Simulation summary

According to SevenNet-l3i5 (machine-learned potential), a N atom occupying an O lattice site in CuLi<sub>2</sub>O<sub>2</sub> (C2/m) (1 in 12) has a substitution energy of 3.74 eV.
At the DFT (r2SCAN) level, a neutral Sn vacancy in SnSi6 (C2/m) (42-atom cell, Sn-rich) shows a formation energy E<sub>f</sub> of 3.05 eV.
At the DFT (r2SCAN) level, ZrCr2Al4 (I4/mmm) shows a volume per atom of 14.9 Å³/atom.
At the DFT (PBEsol) level, Nb2WSi6 (C222) shows an elastic-constant Debye temperature T<sub>D</sub> of 638.7 K.
According to DFT (PBEsol), the (11-20) surface of In2Al3P3Sb2 (R3m) (8.3 Å film) has a valence band maximum below the vacuum level of 5.03 eV.
At the hybrid DFT (HSE06) level, a Ni atom occupying a Cr lattice site in Mn<sub>4</sub>CrW (F-43m) (1 in 4) (remark: doubtful: it includes the strain energy of another functional's geometry) shows a substitution energy of -1.58 eV.
At the DFT (PBEsol) level, the (010) surface of Cu2GeO3 (Cc) (10.6 Å film) shows a calculated band gap of 0.46 eV.
At the DFT (PBEsol) level, a Cu atom occupying an Au lattice site (site 1 of 2) in Au<sub>3</sub>Y (Pmmn) (1 in 24) shows a substitution energy of 0.75 eV.
According to MS-PBEl, a neutral Au vacancy in Al<sub>7</sub>AuLa<sub>2</sub> (P4mm) (40-atom cell) has a density of electronic states g(E) within roughly 0.4 eV on either side of the Fermi level of 0.356 states/eV per atom.
At the DFT (r2SCAN) level, a neutral Zn vacancy in Sc4Rh2CuZn (R-3m) (32-atom cell) shows an average displacement of first-nearest-neighbor atoms away from the defect site of -0.071 Å and a largest atomic shift in the host crystal of 0.079 Å.
According to hybrid DFT (HSE06), Na<sub>2</sub>Rb<sub>3</sub>CsAs<sub>2</sub> (P3m1) has an enthalpy of mixing ΔH<sub>mix</sub> from the P63/mmc end members Rb<sub>2</sub>NaAs and Cs<sub>2</sub>NaAs of 3.306 meV/atom.
At the rev-vdW-DF2 level, FeSr<sub>2</sub>O<sub>3</sub>Br (P4/nmm) shows a total magnetic moment per atom of 0.60 Bohr magnetons per atom.
According to DFT (PBEsol), Ba3ZnHgP4 (Cm) has a mean separation ⟨d⟩ between zinc and its 4 closest neighbors of 2.548 Å and a mean separation ⟨d⟩ between mercury and its 4 closest neighbors of 2.643 Å.
At the WC level, a (0001) thin film of In<sub>3</sub>Pt<sub>2</sub> (about 11 Å thick) shows a calculated band gap of 0.00 eV.
At the hybrid DFT (HSE06) level, a neutral Sr vacancy in CdSrCs<sub>2</sub>Cl<sub>6</sub> (Fm-3m) (40-atom cell) shows a calculated largest energy gap near the Fermi level of 5.094 eV, a calculated E<sub>LUMO</sub> − E<sub>HOMO</sub> of 0.000 eV, a total magnetic moment per cell of 2 Bohr magnetons and a largest atomic spin magnetic moment of 0.175 Bohr magnetons.
According to hybrid DFT (HSE06), the (100) BiAgCs<sub>2</sub>Cl<sub>6</sub> surface (I4/m) (11.3 Å film) has an electron affinity χ of 3.85 eV.
At the hybrid DFT (HSE06) level, In<sub>2</sub>Ni<sub>4</sub>Ti<sub>3</sub>ZrSb<sub>2</sub> (C2) shows a calculated band gap of 0.58 eV.
According to DFT (LDA), a Ta atom occupying a Bi lattice site in skippenite (Bi<sub>2</sub>Se<sub>2</sub>Te) (R-3m) (1 in 14) has a calculated largest energy gap near the Fermi level of 0.940 eV and a calculated E<sub>LUMO</sub> − E<sub>HOMO</sub> of 0.000 eV. In experiments on undoped Bi2Se2Te (alloy, R-3m), the band gap is 0.25 eV (ARPES at 10-80 K).
At the DFT (PBEsol) level, Ca<sub>3</sub>SiS (Imma) shows an electron band mass of 0.69 m0.
According to DFT (r2SCAN), Ni substituting for Co in CoPtF6 (R-3) (1 in 4) has a substitution energy of 0.12 eV.
At the rVV10 level, RhTeBr (R3m) shows a direction-averaged hole mass m<sub>h</sub> (harmonic mean) of 0.905 m0, a VRH shear modulus G of 15.44 GPa, an E<sub>Hill</sub> of 40.47 GPa, a C<sub>11</sub> of 84.53 GPa, a C<sub>12</sub> of 34.79 GPa and a C<sub>13</sub> of 17.87 GPa.
According to DFT (PBEsol), Se substituting for S in Y2TeS (P63/mmc) (1 in 8) has a substitution energy of 0.63 eV.
At the hybrid DFT (HSE06) level, Bi replacing Cr (site 2 of 2) in Cr2MoVO6 (R3) (1 in 8) (remark: doubtful: it relaxed to a cell whose proportions differ from the given one's by over 8%) shows a density of electronic states g(E) within roughly 0.4 eV on either side of the Fermi level of 0.000 states/eV per atom, a total magnetic moment per cell of 1 Bohr magnetons and a largest atomic spin magnetic moment of 2.535 Bohr magnetons.
According to DFT (r2SCAN), a neutral Rh antisite on the Sb site (site 2 of 3) in AgRh<sub>3</sub>Sr<sub>2</sub>Sb<sub>4</sub> (P-4m2) (30-atom cell) has a density of electronic states g(E) within roughly 0.4 eV on either side of the Fermi level of 0.610 states/eV per atom.
At the DFT (PBEsol) level, a neutral S vacancy (site 2 of 2) in Cd<sub>4</sub>SSe<sub>3</sub> (P3m1) (48-atom cell, from the pure elements) shows a formation energy E<sub>f</sub> of 2.80 eV.
At the HSEsol+SOC level, the (110) RuTa<sub>5</sub> surface (P4/mmm) (9.1 Å film) shows a calculated band gap of 0.00 eV.
According to DFT (r2SCAN), a Pb atom occupying a Ca lattice site in Cu<sub>3</sub>CaSe<sub>3</sub> (R-3) (1 in 4) has a density of electronic states g(E) within roughly 0.4 eV on either side of the Fermi level of 0.591 states/eV per atom.
According to rev-vdW-DF2, a neutral Mg vacancy (13-fold site) in Mg5Rh2Pt (Pbam) (32-atom cell, from the pure elements) (remark: doubtful: it includes the strain energy of another functional's geometry) has a formation energy E<sub>f</sub> of 2.19 eV.
At the hybrid DFT (HSE06) level, RhIr<sub>4</sub>Y<sub>2</sub>B<sub>4</sub> (Fmmm) (remark: doubtful: the average over energy may be far from the value at the Fermi level itself, and can even change the other way) shows a density of electronic states g(E) within roughly 0.4 eV on either side of the Fermi level of 0.212 states/eV per atom.
At the TASK level, a (11-20) thin film of PtKF<sub>6</sub> (about 7 Å thick) (remark: doubtful: the average over energy may be far from the value at the Fermi level itself, and can even change the other way) shows a density of electronic states g(E) within roughly 0.2 eV on either side of the Fermi level of 1.712 states/eV per atom.
According to DFT (r2SCAN), Mo<sub>2</sub>Se<sub>3</sub>Te (C2/m) (remark: doubtful: it includes the strain energy of another functional's geometry) has a formation energy of -0.61 eV/atom.
At the DFT (PBEsol) level, Tc2PdPtO8 (P-1) shows a density of electronic states g(E) within roughly 0.4 eV on either side of the Fermi level of 0.587 states/eV per atom and an enthalpy of mixing ΔH<sub>mix</sub> from the P21/c end members TcPdO<sub>4</sub> and TcPtO<sub>4</sub> of -2.477 meV/atom.